DFT results

Formula & Space group & Case & Functional & Remark & Volume [Å³ per atom] & measured \\
\hline
BaMgO2 & P3_121 & - & BEEF-vdW & - & 18 & - \\
NaCdCl3 & Pm-3m & - & DFT (PBEsol) & - & 27 & - \\
ZrTi2O6 & Cm & - & MACE-MPA-0 (machine-learned potential) & - & 12 & - \\
Y2ZrP3 & I4/mmm & - & DFT (PBEsol) & - & 20 & - \\
AuAgInSn3 & Pmm2 & - & HSE06 hybrid DFT & - & 25 & - \\
MgZn3S4 & P3m1 & - & PET-OMat-S (machine-learned potential) & - & 21 & - \\
Al2CF2 & P-3m1 & - & PET-MAD-S 1.6 (machine-learned potential) & - & 11 & - \\
Li2TlAsI6 & R-3 & under uniaxial strain of +1% in the [0001] direction & r²SCAN+SOC & - & 38 & - \\
Y2PdAg & P4/mmm & -1% biaxial strain parallel to (110) & DFT (PBEsol) & - & 22 & - \\
ZnSnSSe & R-3m & - & HSE03 & - & 22 & - \\
Co2NiSn4 & R-3m & - & DFT (PBEsol) & - & 18 & - \\
BiAg2GaS4 & I-4 & - & DFT-LDA & - & 23 & - \\
alpha-tin monosulfide & Pnma & -2.25% biaxial strain parallel to (001) & r2SCAN meta-GGA & - & 25 & unstrained SnS (Pnma): volume 24.31 Å³/atom (diffraction) \\
SnSi7 & I-42m & under 1 GPa pressure & GFN1-xTB (tight binding) & - & 23 & - \\
Sr4GeS5 & I4 & under 2 GPa pressure & r2SCAN meta-GGA & - & 26 & - \\
BeZn4Se3Te2 & Imm2 & - & MACE-MPA-0 (machine-learned potential) & - & 25 & - \\
KGaSi & P6_3/mmc & - & DFT-LDA & - & 26 & - \\
AlInGa2S4Se2 & P1 & under uniaxial strain of +2.4% in the [010] direction & r2SCAN meta-GGA & - & 24 & - \\
fluorite-type cobalt disilicide & Fm-3m & - & HSE06 hybrid DFT & - & 12 & volume 12.87 Å³/atom (diffraction) \\
ScPt2Ni & Cmmm & - & r²SCAN+rVV10 & - & 15 & - \\
NiZrF6 & Fm-3m & +0.75% biaxial strain parallel to (001) & PBE0-1/3 & - & 16 & - \\
BaCoPtP2 & I-4m2 & - & SevenNet-l3i5 (machine-learned potential) & - & 20 & - \\
TiVMoSnS8 & P2/m & - & HSE06+D3(BJ) & - & 19 & - \\
stannite copper cadmium tin selenide & - & under uniaxial strain of +4.5% in the [001] direction & PET-MAD-S 1.6 (machine-learned potential) & - & 25 & unstrained Cu2CdSnSe4 (I-42m): volume 24.26 Å³/atom (diffraction) \\
Zr2Ta2AgAu & P4mm & - & DFT (PBEsol) & - & 19 & - \\
CuAgP & F-43m & - & HSE06 hybrid DFT & - & 16 & - \\
GeSiO4 & Cmmm & - & DFT (PBEsol) & - & 9 & - \\
Al5P2As2Sb & Imm2 & - & GFN1-xTB (tight binding) & - & 22 & - \\
Cr2CSn & P6_3/mmc & - & HSE06 hybrid DFT & doubtful & 14 & - \\
Mg2Cd3Se2Te3 & Imm2 & - & DFT (PBEsol) & - & 31 & - \\
NaAgO2 & C2/m & - & MS-PBEl & - & 14 & - \\
Sr3Ca3GeO8 & C2/m & -3% biaxial strain parallel to (001) & r²SCAN+D3(BJ) & - & 15 & - \\